Mg2SiO4 in Fd-3m; DFT (LDA) (remark: doubtful: it includes the strain energy of another functional's geometry); formation energy: -3.10 eV per atom [measured: formation enthalpy = -3.15 eV/atom (298.15 K)]
HfCu3S4 in P-43m; DFT-PBEsol; formation energy: -0.61 eV per atom